Within PET-MAD-S 1.6 (machine-learned potential), fcc Zr is found to have a polycrystalline shear modulus in the Voigt-Reuss-Hill approximation of 16.72 GPa, a polycrystalline Young's modulus (Hill) of 46.58 GPa, an elastic tensor component C<sub>11</sub> of 75.60 GPa, an elastic tensor component C<sub>12</sub> of 71.01 GPa, an elastic tensor component C<sub>44</sub> of 45.31 GPa and a ν (Hill average) of 0.393. Experimentally, Zr (P63/mmc) has a shear modulus of 34.1 GPa (298 K) and a Young's modulus of 95 GPa (298 K, commercial purity). Experimentally, Zr (α, P63/mmc) has a Poisson's ratio of 0.35.
tetragonal PbTiO<sub>3</sub> in P4mm, no. 99 (under an applied pressure of 20 GPa) was studied in PET-OMAD-S (machine-learned potential), where its polycrystalline shear modulus in the Voigt-Reuss-Hill approximation equals 109.7 GPa, its polycrystalline Young's modulus (Hill) equals 287.6 GPa, its elastic tensor component C<sub>11</sub> equals 442.9 GPa, its elastic tensor component C<sub>12</sub> equals 177.3 GPa, its elastic tensor component C<sub>13</sub> equals 179.9 GPa and its elastic tensor component C<sub>33</sub> equals 342.7 GPa. When PbTiO3 (P4mm) at ambient pressure is measured, the Young's modulus is 81 GPa (298 K) and the C33 is 105 GPa (single crystal, Brillouin scattering). When PbTiO3 (tetragonal, P4mm) at ambient pressure is measured, the C11 is 237 GPa, the C12 is 90 GPa and the C13 is 70 GPa.
Be in P63/mmc (at 4.5 GPa) was studied in PET-OMAD-S (machine-learned potential), where its polycrystalline shear modulus in the Voigt-Reuss-Hill approximation equals 144.8 GPa, its polycrystalline Young's modulus (Hill) equals 321.7 GPa, its elastic tensor component C<sub>11</sub> equals 314.2 GPa, its elastic tensor component C<sub>12</sub> equals 55.57 GPa, its elastic tensor component C<sub>13</sub> equals 38.39 GPa and its elastic tensor component C<sub>33</sub> equals 346.4 GPa. When Be (P63/mmc) at ambient pressure is measured, the shear modulus is 147 GPa (isotropic), the C12 is 26.7 GPa (single crystal, 298 K, adiabatic) and the C33 is 336.4 GPa (single crystal, 298 K, adiabatic). When Be (hcp, P63/mmc) at ambient pressure is measured, the Young's modulus is 300 GPa (293 K), the C11 is 292.3 GPa (single crystal, 298 K) and the C13 is 14 GPa (single crystal).
Within PBEsol, InBPSb in R3m, no. 160 (ε<sub>biax</sub> = -1.5% in the (0001) plane) is found to have a polycrystalline shear modulus in the Voigt-Reuss-Hill approximation of 47.88 GPa, a polycrystalline Young's modulus (Hill) of 120.9 GPa, an elastic tensor component C<sub>11</sub> of 155.2 GPa, an elastic tensor component C<sub>12</sub> of 48.75 GPa and an elastic tensor component C<sub>13</sub> of 40.79 GPa.
MoSi3C4 in P3m1 was studied in PET-OMAD-S (machine-learned potential), where its polycrystalline shear modulus in the Voigt-Reuss-Hill approximation equals 114.0 GPa, its polycrystalline Young's modulus (Hill) equals 290.3 GPa, its elastic tensor component C<sub>11</sub> equals 382.9 GPa, its elastic tensor component C<sub>12</sub> equals 126.5 GPa, its elastic tensor component C<sub>13</sub> equals 108.7 GPa and its elastic tensor component C<sub>33</sub> equals 470.6 GPa.
Within PET-MAD-S 1.6 (machine-learned potential), BaCa<sub>2</sub>Sb<sub>2</sub> in P-3m1, no. 164 is found to have a polycrystalline shear modulus in the Voigt-Reuss-Hill approximation of 19.07 GPa, a polycrystalline Young's modulus (Hill) of 47.39 GPa, an elastic tensor component C<sub>11</sub> of 55.98 GPa, an elastic tensor component C<sub>12</sub> of 22.36 GPa, an elastic tensor component C<sub>13</sub> of 19.58 GPa and an elastic tensor component C<sub>33</sub> of 43.69 GPa.
Within PBEsol, ordered NaMg<sub>0.75</sub>Zn<sub>0.25</sub>As in I-42m, no. 121 is found to have a polycrystalline shear modulus in the Voigt-Reuss-Hill approximation of 22.04 GPa, a polycrystalline Young's modulus (Hill) of 55.04 GPa, a highest Gamma-point phonon wavenumber of the calculated cell of 335.8 cm⁻¹, an energy relative to the composition-weighted average of NaMgAs and NaZnAs in their P4/nmm forms of -0.508 meV/atom, a ν (Hill average) of 0.249 and a longitudinal wave speed c<sub>L</sub> in a polycrystal of 4.444 km/s.
rock-salt NiH was studied in PET-OMAD-S (machine-learned potential), where its polycrystalline shear modulus in the Voigt-Reuss-Hill approximation equals 104.9 GPa, its polycrystalline Young's modulus (Hill) equals 274.7 GPa, its elastic tensor component C<sub>11</sub> equals 353.0 GPa, its elastic tensor component C<sub>12</sub> equals 183.9 GPa, its elastic tensor component C<sub>44</sub> equals 121.2 GPa and its ν (Hill average) equals 0.309.
Within PBEsol, CdTe in Cmc2<sub>1</sub>, no. 36 is found to have a polycrystalline shear modulus in the Voigt-Reuss-Hill approximation of 13.59 GPa, a polycrystalline Young's modulus (Hill) of 36.75 GPa, a highest Gamma-point phonon wavenumber of the calculated cell of 148.1 cm⁻¹, a ν (Hill average) of 0.352, a longitudinal wave speed c<sub>L</sub> in a polycrystal of 3.199 km/s and a polycrystalline transverse sound velocity of 1.528 km/s. When CdTe (F-43m) is measured, the shear modulus is 14.2 GPa, the Young's modulus is 36.5 GPa (polycrystal, 298 K, hot-pressed Irtran) and the Poisson's ratio is 0.4. When CdTe (zincblende, F-43m) is measured, the longitudinal speed of sound is 3.35 km/s and the transverse speed of sound is 1.7 km/s (300 K).
Within PBEsol, ZrPtGe in F-43m, no. 216 (ε<sub>biax</sub> = -2% in the (111) plane) is found to have a polycrystalline shear modulus in the Voigt-Reuss-Hill approximation of 67.07 GPa, a polycrystalline Young's modulus (Hill) of 178.7 GPa, a strain energy of 14.74 meV/atom, a direction-averaged in-plane stress σ<sub>ip</sub> (positive for tension) of -5.998 GPa and a ν (Hill average) of 0.332.
Li<sub>2</sub>O in Fm-3m, no. 225 was studied in PBE, where its polycrystalline shear modulus in the Voigt-Reuss-Hill approximation equals 67.99 GPa, its polycrystalline Young's modulus (Hill) equals 158.8 GPa, its elastic tensor component C<sub>11</sub> equals 202.7 GPa, its elastic tensor component C<sub>12</sub> equals 18.12 GPa and its elastic tensor component C<sub>44</sub> equals 55.32 GPa. In the lab, it shows a Young's modulus of 140 GPa (ceramic), a C11 of 202 GPa (300 K, inelastic neutron scattering), a C12 of 21.5 GPa (300 K, inelastic neutron scattering) and a C44 of 59 GPa (300 K, inelastic neutron scattering).
Within PBEsol, defect chalcopyrite HgGa<sub>2</sub>Te<sub>4</sub> in I-4, no. 82 is found to have a polycrystalline shear modulus in the Voigt-Reuss-Hill approximation of 17.69 GPa, a polycrystalline Young's modulus (Hill) of 44.57 GPa, an elastic tensor component C<sub>11</sub> of 45.26 GPa, an elastic tensor component C<sub>12</sub> of 19.51 GPa and an elastic tensor component C<sub>13</sub> of 25.49 GPa.
zinc-blende GaP in F-43m was studied in PET-OMAD-S (machine-learned potential), where its polycrystalline shear modulus in the Voigt-Reuss-Hill approximation equals 45.11 GPa, its polycrystalline Young's modulus (Hill) equals 113.6 GPa, its elastic tensor component C<sub>11</sub> equals 119.0 GPa, its elastic tensor component C<sub>12</sub> equals 58.14 GPa, its elastic tensor component C<sub>44</sub> equals 58.75 GPa and its ν (Hill average) equals 0.259. Experiment gives it a shear modulus of 58 GPa (zincblende, isotropic polycrystal average), a Young's modulus of 140 GPa, a C11 of 141.2 GPa (zincblende, single crystal, 300 K, n-type, 1-8e16 cm-3), a C12 of 62 GPa (zincblende, 300 K), a C44 of 70.5 GPa (cubic, single crystal) and a Poisson's ratio of 0.31 (single crystal).
Within MACE-MPA-0 (machine-learned potential), MgSnP in P4/nmm, no. 129 is found to have a polycrystalline shear modulus in the Voigt-Reuss-Hill approximation of 23.49 GPa, a polycrystalline Young's modulus (Hill) of 62.02 GPa, an elastic tensor component C<sub>11</sub> of 98.51 GPa, an elastic tensor component C<sub>12</sub> of 50.60 GPa, an elastic tensor component C<sub>13</sub> of 33.81 GPa and an elastic tensor component C<sub>33</sub> of 87.24 GPa.
TaW<sub>2</sub>N<sub>3</sub> in P-62m, no. 189 was studied in r²SCAN, where its polycrystalline shear modulus in the Voigt-Reuss-Hill approximation equals 196.5 GPa, its polycrystalline Young's modulus (Hill) equals 504.0 GPa, its elastic tensor component C<sub>11</sub> equals 677.4 GPa, its elastic tensor component C<sub>12</sub> equals 207.0 GPa, its elastic tensor component C<sub>13</sub> equals 234.1 GPa and its elastic tensor component C<sub>33</sub> equals 781.0 GPa.
Within PET-OMAD-S (machine-learned potential), hcp Mg in P6<sub>3</sub>/mmc, no. 194 is found to have a polycrystalline shear modulus in the Voigt-Reuss-Hill approximation of 19.65 GPa, a polycrystalline Young's modulus (Hill) of 49.76 GPa, an elastic tensor component C<sub>11</sub> of 62.88 GPa, an elastic tensor component C<sub>12</sub> of 25.17 GPa, an elastic tensor component C<sub>13</sub> of 18.91 GPa and an elastic tensor component C<sub>33</sub> of 67.65 GPa. Experiment gives it a shear modulus of 16.7 GPa (hcp, single crystal, minimum over crystal directions), a Young's modulus of 45 GPa (hexagonal), a C11 of 59.3 GPa (at room temperature, on a single crystal), a C12 of 26.24 GPa (single crystal, 298 K, adiabatic, ultrasonic pulse), a C13 of 21.4 GPa (single crystal) and a C33 of 59.4 GPa (hexagonal, single crystal).
Within PET-OMAD-S (machine-learned potential), Heusler TiPd2Al in Fm-3m is found to have a polycrystalline shear modulus in the Voigt-Reuss-Hill approximation of 39.21 GPa, a polycrystalline Young's modulus (Hill) of 108.7 GPa, an elastic tensor component C<sub>11</sub> of 180.9 GPa, an elastic tensor component C<sub>12</sub> of 147.1 GPa, an elastic tensor component C<sub>44</sub> of 68.14 GPa and a ν (Hill average) of 0.386.
GaInBP<sub>3</sub> in P3m1, no. 156 was studied in PET-OMat-S (machine-learned potential), where its polycrystalline shear modulus in the Voigt-Reuss-Hill approximation equals 44.57 GPa, its polycrystalline Young's modulus (Hill) equals 112.8 GPa, its elastic tensor component C<sub>11</sub> equals 127.7 GPa, its elastic tensor component C<sub>12</sub> equals 48.01 GPa, its elastic tensor component C<sub>13</sub> equals 44.99 GPa and its elastic tensor component C<sub>33</sub> equals 203.6 GPa.
Lu2VPO8 in I-4m2 was studied in LDA, where its polycrystalline shear modulus in the Voigt-Reuss-Hill approximation equals 66.28 GPa, its polycrystalline Young's modulus (Hill) equals 175.6 GPa, its highest Gamma-point phonon wavenumber of the calculated cell equals 1051 cm⁻¹, its energy relative to the composition-weighted average of LuPO<sub>4</sub> and LuVO<sub>4</sub> in their I41/amd forms equals 5.142 meV/atom, its ν (Hill average) equals 0.324 and its longitudinal wave speed c<sub>L</sub> in a polycrystal equals 6.201 km/s.
half-Heusler ScNiSb was studied in PBEsol, where its polycrystalline shear modulus in the Voigt-Reuss-Hill approximation equals 72.45 GPa, its polycrystalline Young's modulus (Hill) equals 179.6 GPa, its elastic tensor component C<sub>11</sub> equals 216.8 GPa, its elastic tensor component C<sub>12</sub> equals 63.62 GPa and its elastic tensor component C<sub>44</sub> equals 69.83 GPa.
CrW in Pm-3m, no. 221 was studied in PET-OMAD-S (machine-learned potential), where its polycrystalline shear modulus in the Voigt-Reuss-Hill approximation equals 110.9 GPa, its polycrystalline Young's modulus (Hill) equals 293.1 GPa, its highest Gamma-point phonon wavenumber of the calculated cell equals 296.4 cm⁻¹, its mixing energy relative to Cr and W in the Im-3m structure equals 36.97 meV/atom, its ν (Hill average) equals 0.322 and its longitudinal wave speed c<sub>L</sub> in a polycrystal equals 5.382 km/s.
Cs2SnBr4Cl2 in I4/mmm was studied in PET-OMat-S (machine-learned potential), where its polycrystalline shear modulus in the Voigt-Reuss-Hill approximation equals 3.95 GPa, its polycrystalline Young's modulus (Hill) equals 10.12 GPa, its highest Gamma-point phonon wavenumber of the calculated cell equals 266.7 cm⁻¹, its energy relative to the composition-weighted average of Cs<sub>2</sub>SnCl<sub>6</sub> and Cs<sub>2</sub>SnBr<sub>6</sub> in their Fm-3m forms equals 2.765 meV/atom, its ν (Hill average) equals 0.281 and its longitudinal wave speed c<sub>L</sub> in a polycrystal equals 1.861 km/s.
Within PET-OMAD-S (machine-learned potential), ordered InSb<sub>0.5</sub>P<sub>0.5</sub> in P-4m2, no. 115 is found to have a polycrystalline shear modulus in the Voigt-Reuss-Hill approximation of 23.16 GPa, a polycrystalline Young's modulus (Hill) of 60.37 GPa, a highest Gamma-point phonon wavenumber of the calculated cell of 285.7 cm⁻¹, an energy relative to the composition-weighted average of InP and InSb in their F-43m forms of 42.96 meV/atom, a ν (Hill average) of 0.303 and a longitudinal wave speed c<sub>L</sub> in a polycrystal of 3.917 km/s.
palladinite (PdO) was studied in PBEsol, where its polycrystalline shear modulus in the Voigt-Reuss-Hill approximation equals 35.68 GPa, its polycrystalline Young's modulus (Hill) equals 100.5 GPa, its elastic tensor component C<sub>11</sub> equals 240.3 GPa, its elastic tensor component C<sub>12</sub> equals 109.8 GPa, its elastic tensor component C<sub>13</sub> equals 171.9 GPa and its elastic tensor component C<sub>33</sub> equals 347.1 GPa.